| crystal | symmetry | system | method | remark | result | experiment |
|---|---|---|---|---|---|---|
| orthorhombic barium indate | - | - | SevenNet-0 (machine-learned potential) | - | formation energy from the elements -2.10 eV/atom | - |
| Ti<sub>4</sub>ZrN<sub>5</sub> | I4/m, #87 | (001) facet, film thickness 6.4 Å | DFT-PBE | - | calculated energy gap 0.00 eV | - |
| Si2CGe | P3m1 | (11-20) surface, 3.4 Å film | PBE+D3(BJ) | - | CBM depth below vacuum 4.35 eV | - |
| MoWSeTe<sub>3</sub> | P3m1, #156 | I<sub>Te</sub> (site 2 of 3), site fraction 1/12 | rev-vdW-DF2 | - | lattice parameter a 3.488 Å; unit-cell parameter c 13.76 Å; average distance from the dopant site to its 3 nearest neighbors 2.767 Å; relative change in mean atomic volume 0.330 % | - |
| trigonal tellurium | P3<sub>1</sub>21, #152 | neutral V<sub>Te</sub>, 27-atom supercell, referenced to the pure elements | PBE+D3 | doubtful: it includes the strain energy of another functional's geometry | defect formation energy 0.68 eV | Te (P3121): vacancy formation energy = 0.8 eV (single crystal, approximate, from quenched-in acceptor concentration attributed to vacancies, quenching) |
| Al<sub>2</sub>InSc<sub>2</sub>N<sub>5</sub> | R3m, #160 | Zn<sub>Al</sub> (site 2 of 2), site fraction 1/8 | DFT (LDA) | - | net spin magnetic moment per cell 0.988 μ_B; largest local spin magnetic moment μ<sub>spin</sub> 0.144 μ_B | - |
| fcc palladium | - | (111) facet, film thickness 17.9 Å | DFT (LDA) | doubtful: it includes the strain energy of another functional's geometry | surface formation energy 1.97 J m-2 | Pd (fcc, Fm-3m): mean surface energy = 2.1 J/m² |
| antimony telluride | Pnma, #62 | sheet, layer count 2 | PBE+D3(BJ) | - | cleavage energy 0.55 J m-2 | - |
| CoAu3Cu2Sn6 | P-3m1 | (10-10) surface, 7.2 Å film | DFT-PBEsol | - | workfunction 4.29 eV | - |
| NiCuPt | F-43m, #216 | neutral V<sub>Cu</sub>, 24-atom supercell, referenced to the pure elements | rSCAN | doubtful: it includes the strain energy of another functional's geometry | defect formation energy -1.57 eV | - |
| α-molybdenum diboride | P6/mmm, #191 | S<sub>B</sub>, site fraction 1/16 | DFT-PBEsol | - | substitution energy 3.53 eV | - |
| zinc-blende ZnSe | F-43m | - | mBJ | - | m<sub>h</sub>* (harmonic average over directions) 0.398 m_0 | hole mass = 0.6 m_e (density-of-states) |
| NbMoS2Se2 | P-6m2 | neutral Nb vacancy, 24-atom cell | DFT (LDA) | - | D(E) averaged from about 0.4 eV below to about 0.4 eV above E<sub>F</sub> 0.349 states/eV per atom | - |
| Y<sub>2</sub>Te<sub>5</sub> | P2<sub>1</sub>/m, #11 | - | PBE+D3(BJ) | - | D(E) averaged from about 0.4 eV below to about 0.4 eV above E<sub>F</sub> 0.224 states/eV per atom | - |
| AgAsO2 | C2 | (001) surface, 18.9 Å film | SevenNet-l3i5+D3(BJ) (machine-learned potential) | - | surface formation energy 0.51 J m-2 | - |
| AlScInYO<sub>6</sub> | R3, #146 | - | DFT-PBEsol | - | calculated largest E<sub>g</sub> near the Fermi energy 3.419 eV; calculated energy gap between occupied and unoccupied states 3.419 eV | - |
| Ti<sub>2</sub>HfSr<sub>3</sub>O<sub>9</sub> | Cmmm, #65 | - | DFT-PBEsol | - | lattice parameter a 5.596 Å; length of lattice vector b 16.79 Å; unit-cell parameter c 3.984 Å | - |
| PbSn2SSe2 | P-3m1 | (10-10) surface, 10.9 Å film | DFT-PBE | - | CBM depth below vacuum 4.21 eV | - |
| Sn<sub>2</sub>ZrSe<sub>6</sub> | - | sheet | DFT (r2SCAN) | - | electron effective mass m* 0.53 m_0 | - |
| rhombohedral antimony selenide | R-3m, #166 | neutral Sb<sub>Se</sub> (6-fold site), 35-atom host supercell, Se-rich regime | SevenNet-l3i5 (machine-learned potential) | doubtful: it includes the strain energy of another functional's geometry | defect formation energy 1.85 eV | - |
| BiPtHf | I4mm, #107 | - | DFT-PBE | - | mean atomic volume 22.8 Å3/atom | - |
| In4AlP4Sb | I-4 | (100) surface, 18.7 Å film | DFT-PBEsol | - | surface formation energy 0.84 J m-2 | - |
| In2GaAl3P3N3 | Cm | - | DFT-PBEsol | doubtful: it includes the strain energy of another functional's geometry | mixing energy relative to In<sub>2</sub>GaAl<sub>3</sub>N<sub>6</sub> and In<sub>2</sub>GaAl<sub>3</sub>P<sub>6</sub> in the P31m structure 82.58 meV/atom | - |
| Sn<sub>2</sub>GeSi | R3m, #160 | - | DFT-PBE | - | min. optical phonon freq. at Γ (imag. as negative) 47.52 1/cm | - |
| Sn<sub>2</sub>CuCo | P-3m1, #164 | (10-10) facet, film thickness 3.4 Å | DFT-PBEsol | doubtful | D(E) averaged from about 0.2 eV below to about 0.2 eV above E<sub>F</sub> 1.032 states/eV per atom | - |
| Zr<sub>2</sub>HfCN<sub>2</sub> | Immm, #71 | (010) facet, film thickness 6.9 Å | PET-MAD-S 1.6 (machine-learned potential) | - | surface formation energy 1.68 J m-2 | - |
| HfZrO4 | I41/a | (110) surface, 3.5 Å film | DFT (r2SCAN) | - | CBM depth below vacuum 2.08 eV | - |
| TiNbW2S4Se4 | P-6m2 | Sb substituting for Se (site 1 of 2), 25% Sb | PBE+D3(BJ) | - | D(E) averaged from about 0.4 eV below to about 0.4 eV above E<sub>F</sub> 0.549 states/eV per atom | - |
| rock-salt magnesium sulfide | Fm-3m, #225 | - | PET-OMat-S (machine-learned potential) | - | mean atomic volume 17.8 Å3/atom | volume = 17.61 Å³/atom (diffraction) |
| sodium orthoantimonate | P-43n, #218 | P<sub>Sb</sub>, site fraction 1/4 | r²SCAN+rVV10 | - | calculated largest E<sub>g</sub> near the Fermi energy 2.813 eV; calculated energy gap between occupied and unoccupied states 2.813 eV | - |
| Hf<sub>2</sub>GeN<sub>2</sub>O<sub>3</sub> | Cmc2<sub>1</sub>, #36 | - | MACE-MPA-0+D3(BJ) (machine-learned potential) | - | formation energy from the elements -2.19 eV/atom | - |
| Cd<sub>4</sub>CsP<sub>3</sub> | R-3m, #166 | (11-20) facet, film thickness 6.5 Å | DFT (r2SCAN) | - | average nearest-neighbor distance 2.695 Å; film thickness t from the outermost nuclear positions 5.422 Å; minimum distance between any two atoms 2.482 Å | - |